Computed values

crystal & symmetry & experimental value & theory & remark & result \\
\hline
TiMo2Ru3 & P4/mmm & - & PET-OMAD-S (machine-learned potential) & - & elastic constant C44 112.9 GPa; Poisson's ratio (Hill average) 0.333; longitudinal speed of sound in a polycrystal 6.111 km/s; transverse speed of sound in a polycrystal 3.061 km/s; elastic Debye temperature 421.5 K \\
fcc copper & - & C44 75.3 GPa, Poisson's ratio 0.34 (fcc, 293 K), longitudinal speed of sound 4600 m/s (293 K), transverse speed of sound 2320 m/s (A1 (fcc)), Debye temperature 320 K (calorimetric) & DFT-PBEsol & - & elastic constant C44 91.71 GPa; Poisson's ratio (Hill average) 0.341; longitudinal speed of sound in a polycrystal 5.111 km/s; transverse speed of sound in a polycrystal 2.511 km/s; elastic Debye temperature 373.5 K \\
Fe$_3$SnAl$_2$ & P4/mmm & - & DFT-r2SCAN & doubtful: it relaxed to a cell whose proportions differ from the given one's by over 8% & elastic constant C44 32.85 GPa; largest spin moment on one atom 2.386 μB \\
TiMoRu$_3$Ir$_3$ & P4mm & - & PET-OMat-S (machine-learned potential) & - & elastic constant C44 184.4 GPa; Poisson's ratio (Hill average) 0.270; longitudinal speed of sound in a polycrystal 5.636 km/s; transverse speed of sound in a polycrystal 3.166 km/s; elastic Debye temperature 430.4 K \\
LiYAuGa & F-43m & - & DFT-PBEsol & - & elastic constant C44 52.89 GPa; Poisson's ratio (Hill average) 0.306; longitudinal speed of sound in a polycrystal 4.069 km/s; transverse speed of sound in a polycrystal 2.151 km/s; elastic Debye temperature 274.3 K \\
TaMoS3Te & P3m1 & - & rVV10 & - & elastic constant C44 9.51 GPa; largest spin moment on one atom 0.278 μB; Poisson's ratio (Hill average) 0.298 \\
Cd$_2$HgSTe$_2$ & I-4m2 & - & Stillinger-Weber (force field) & - & elastic constant C44 25.60 GPa; Poisson's ratio (Hill average) 0.302; longitudinal speed of sound in a polycrystal 3.421 km/s; transverse speed of sound in a polycrystal 1.823 km/s; elastic Debye temperature 193.8 K \\
AgZn$_2$AlS$_4$ & I-42m & - & PET-MAD-S 1.6+D3(BJ) (machine-learned potential) & - & elastic constant C44 34.83 GPa; Poisson's ratio (Hill average) 0.345; longitudinal speed of sound in a polycrystal 5.116 km/s; transverse speed of sound in a polycrystal 2.489 km/s; elastic Debye temperature 306.4 K \\
Nb$_2$Fe$_3$Co & R-3m & - & MACE-MPA-0 (machine-learned potential) & - & elastic constant C44 43.89 GPa; Poisson's ratio (Hill average) 0.364; longitudinal speed of sound in a polycrystal 5.243 km/s; transverse speed of sound in a polycrystal 2.426 km/s; elastic Debye temperature 344.4 K \\
Ga$_5$P$_4$As & I-4m2 & - & GFN1-xTB (tight binding) & - & elastic constant C44 47.42 GPa; Poisson's ratio (Hill average) 0.263; Vickers hardness (empirical estimate) 5.653 GPa; longitudinal speed of sound in a polycrystal 5.403 km/s; transverse speed of sound in a polycrystal 3.062 km/s; elastic Debye temperature 357.7 K \\
CuGeAsTe & R3m & - & PET-MAD-S 1.6 (machine-learned potential) & - & elastic constant C44 25.17 GPa; Poisson's ratio (Hill average) 0.320; longitudinal speed of sound in a polycrystal 4.015 km/s; transverse speed of sound in a polycrystal 2.067 km/s; elastic Debye temperature 236.6 K \\
Hg$_3$Zn$_2$S$_5$ & R3m & - & DFT-PBEsol & - & elastic constant C44 18.35 GPa; Poisson's ratio (Hill average) 0.359; longitudinal speed of sound in a polycrystal 3.760 km/s; transverse speed of sound in a polycrystal 1.764 km/s; elastic Debye temperature 208.6 K \\
HfAuGa & F-43m & - & DFT-PBEsol & - & elastic constant C44 73.01 GPa; Poisson's ratio (Hill average) 0.320; longitudinal speed of sound in a polycrystal 4.117 km/s; transverse speed of sound in a polycrystal 2.116 km/s; elastic Debye temperature 260.9 K \\
Sr2NF & R-3m & - & PET-OMAD-S (machine-learned potential) & - & elastic constant C44 35.04 GPa; Poisson's ratio (Hill average) 0.196; longitudinal speed of sound in a polycrystal 4.818 km/s; transverse speed of sound in a polycrystal 2.964 km/s; elastic Debye temperature 369.0 K \\
ZnCd$_4$S$_2$Te$_3$ & R3m & - & DFT-PBEsol & - & elastic constant C44 13.43 GPa; Poisson's ratio (Hill average) 0.350; longitudinal speed of sound in a polycrystal 3.570 km/s; transverse speed of sound in a polycrystal 1.715 km/s; elastic Debye temperature 187.1 K \\
Cs3Ag2Cl & P4/mmm & - & SevenNet-l3i5 (machine-learned potential) & - & elastic constant C44 2.45 GPa; Poisson's ratio (Hill average) 0.332; longitudinal speed of sound in a polycrystal 1.998 km/s; transverse speed of sound in a polycrystal 1.001 km/s; elastic Debye temperature 95.36 K \\
Rb$_5$AuI$_4$ & I4/mmm & - & PET-MAD-S 1.6+D3(BJ) (machine-learned potential) & - & elastic constant C44 2.91 GPa; Poisson's ratio (Hill average) 0.268; longitudinal speed of sound in a polycrystal 2.210 km/s; transverse speed of sound in a polycrystal 1.244 km/s; elastic Debye temperature 113.9 K \\
Ta$_2$W$_3$Mo$_2$ & R-3m & - & PET-MAD-S 1.6 (machine-learned potential) & - & elastic constant C44 97.05 GPa; Poisson's ratio (Hill average) 0.291; longitudinal speed of sound in a polycrystal 4.534 km/s; transverse speed of sound in a polycrystal 2.461 km/s; elastic Debye temperature 321.9 K \\
TiTaAgAl$_5$ & P4/mmm & - & SevenNet-l3i5 (machine-learned potential) & - & elastic constant C44 28.70 GPa; Poisson's ratio (Hill average) 0.384; longitudinal speed of sound in a polycrystal 5.158 km/s; transverse speed of sound in a polycrystal 2.240 km/s; elastic Debye temperature 297.6 K \\
CsNa$_2$Bi & R-3m & - & DFT-PBEsol & - & elastic constant C44 5.87 GPa; Poisson's ratio (Hill average) 0.171; longitudinal speed of sound in a polycrystal 2.208 km/s; transverse speed of sound in a polycrystal 1.390 km/s; elastic Debye temperature 134.3 K \\
Na$_2$CuTaS$_4$ & I-42m & - & PET-OMat-S (machine-learned potential) & - & elastic constant C44 1.58 GPa; Poisson's ratio (Hill average) 0.425 \\
calcium zirconate & R-3 & - & MACE-MPA-0 (machine-learned potential) & - & elastic constant C44 46.09 GPa; Poisson's ratio (Hill average) 0.306; longitudinal speed of sound in a polycrystal 6.620 km/s; transverse speed of sound in a polycrystal 3.500 km/s; elastic Debye temperature 480.9 K \\
TiNb$_2$CN$_2$ & P3m1 & - & PET-OMat-S (machine-learned potential) & - & elastic constant C44 89.09 GPa; Poisson's ratio (Hill average) 0.278; longitudinal speed of sound in a polycrystal 8.081 km/s; transverse speed of sound in a polycrystal 4.481 km/s; elastic Debye temperature 668.8 K \\
MnIr$_7$ & Fm-3m & - & DFT-PBEsol & not the ground state & elastic constant C44 279.8 GPa; largest spin moment on one atom 2.392 μB; Poisson's ratio (Hill average) 0.222; longitudinal speed of sound in a polycrystal 5.585 km/s; transverse speed of sound in a polycrystal 3.340 km/s; elastic Debye temperature 459.2 K \\
MgHg$_2$Se$_3$ & P6$_3$mc & - & DFT-PBEsol & - & elastic constant C44 11.42 GPa; Poisson's ratio (Hill average) 0.376; longitudinal speed of sound in a polycrystal 3.202 km/s; transverse speed of sound in a polycrystal 1.427 km/s; elastic Debye temperature 157.9 K \\
Ti$_2$PtNiCu$_2$Al$_2$ & P-4m2 & - & DFT-PBEsol & - & elastic constant C44 106.0 GPa; Poisson's ratio (Hill average) 0.356; longitudinal speed of sound in a polycrystal 5.466 km/s; transverse speed of sound in a polycrystal 2.582 km/s; elastic Debye temperature 363.8 K \\
Sr$_3$STe$_2$ & P-3m1 & - & PET-OMAD-S (machine-learned potential) & - & elastic constant C44 33.61 GPa; Poisson's ratio (Hill average) 0.242; longitudinal speed of sound in a polycrystal 3.932 km/s; transverse speed of sound in a polycrystal 2.294 km/s; elastic Debye temperature 237.2 K \\
Ta$_2$GaC & R-3m & - & PET-MAD-S 1.6 (machine-learned potential) & - & elastic constant C44 52.18 GPa; Poisson's ratio (Hill average) 0.331; longitudinal speed of sound in a polycrystal 4.440 km/s; transverse speed of sound in a polycrystal 2.232 km/s; elastic Debye temperature 307.9 K \\
In$_2$GaN$_2$As & P3m1 & - & PET-OMAD-S (machine-learned potential) & - & elastic constant C44 25.97 GPa; Poisson's ratio (Hill average) 0.378; Vickers hardness (empirical estimate) 3.639 GPa; longitudinal speed of sound in a polycrystal 4.390 km/s; transverse speed of sound in a polycrystal 1.948 km/s; elastic Debye temperature 251.9 K \\
AuGa & P-6m2 & - & DFT-PBEsol & - & elastic constant C44 48.38 GPa \\
lithium thiogallate & I-42d & - & PET-OMat-S+D3(BJ) (machine-learned potential) & - & elastic constant C44 36.30 GPa; Poisson's ratio (Hill average) 0.294; longitudinal speed of sound in a polycrystal 5.194 km/s; transverse speed of sound in a polycrystal 2.804 km/s; elastic Debye temperature 346.3 K \\
Zr2Ti2PbSn & I4mm & - & MACE-MPA-0 (machine-learned potential) & - & elastic constant C44 55.42 GPa; Poisson's ratio (Hill average) 0.301 \\